DFT results

Formula & Symmetry & Method & Result & experimental value \\
\hline
KYSnBr6 & P-31c & r2SCAN+rVV10 & formation energy -1.66 eV/atom & - \\
La3Pd2Sn4 & C2/m & DFT-r2SCAN & permittivity at 633 nm (ε1) 2.7; permittivity at 633 nm (ε2) 15 & - \\
Y3Ni2Sn3 & Cmcm, No. 63 & DFT-r2SCAN & nearest neighbours (Ni–Sn) 2.55 Å; nearest neighbours (Y–Ni) 3.06 Å; nearest neighbours (Y–Sn) 3.10 Å & - \\
SnSeS & C2/m, No. 12 & DFT-HSE06 & theoretical least direct gap 1.43 eV; theoretical band gap with spin-orbit coupling 1.19 eV; theoretical least direct gap with spin-orbit coupling 1.39 eV & SnSeS (alloy, P-3m1): band gap = 1.59 eV (nanostructure, diffuse reflectance) \\
RbNpTiO5 & C2/c & DFT-r2SCAN & magnetisation 0.17 T & - \\
MgPd2P & Pnma, No. 62 & DFT-r2SCAN & unscreened plasma energy of free electrons 2.55 eV; least unscreened plasma energy over polarisations 1.96 eV; lowest plasmon 17.98 eV; sunlight absorbed by an opaque piece 49 %; daylight through a 10 nm film 29 %; width of hyperbolic range 0.00 eV & - \\
Rb2YNpO6 & Fm-3m, No. 225 & r2SCAN shifted to the HSE06 gap + spin-orbit coupling & direct absorption at 589 nm 0.00 per μm; efficiency of an ideal solar cell 0.5 μm thick by direct absorption 6.7 % & - \\
La2Cu4AuGe3 & P-4m2, No. 115 & DFT-r2SCAN & bulk modulus 103 GPa & - \\
Y2Ir2Zn15 & R-3m, No. 166 & DFT-r2SCAN & plasma frequency 3.28 eV; rms Fermi velocity 4.64 ×10⁵ m/s; resistivity times mean free path 22.9 ×10⁻¹⁶ Ω m²; lowest plasma frequency 3.12 eV; highest plasma frequency 3.57 eV; resistivity times mean free path along best axis 20.3 ×10⁻¹⁶ Ω m² & - \\
PtAg4 & R-3m, No. 166 & DFT-r2SCAN & reflectance (450 nm) 58 %; reflectance (550 nm) 68 %; reflectance (633 nm) 79 %; reflectance (650 nm) 80 % & - \\
K2CrBr4 & P4/mmm, No. 123 & r2SCAN+U+rVV10 & field gradient Vzz (K) 0.108 ×10²¹ V/m²; field gradient's asymmetry (K) 0.54; quadrupole coupling size (K) 0.157 MHz; highest NQR line (K) 0.082 MHz; field gradient Vzz (Cr) 1.63 ×10²¹ V/m²; field gradient's asymmetry (Cr) 0.00 & - \\
langasite-type Sr3Fe3SbSi2O14 & - & r2SCAN+U & field gradient Vzz (Sb) -3.00 ×10²¹ V/m²; field gradient's asymmetry (Sb) 0.04; quadrupole coupling size (Sb) 39.4 MHz; highest NQR line (Sb) 11.8 MHz; field gradient Vzz (Si) -2.74 ×10²¹ V/m²; field gradient's asymmetry (Si) 0.00 & - \\
La2Mg16Ag & R3m, No. 160 & DFT-r2SCAN & states at the Fermi level 0.48 per eV per atom & - \\
C10H9NO & P2_1, No. 4 & r2SCAN+rVV10 & electron effective mass 3.60 m_e & - \\
Ti2Ni2InBi & I-42d, No. 122 & DFT-r2SCAN & mean Bader charge (Ti) 1.36 e; mean Bader charge (Ni) -1.07 e; mean Bader charge (In) -0.15 e; mean Bader charge (Bi) -0.43 e & - \\
C15 HoIr2 & - & DFT-r2SCAN & states at the Fermi level 0.52 per eV per atom & - \\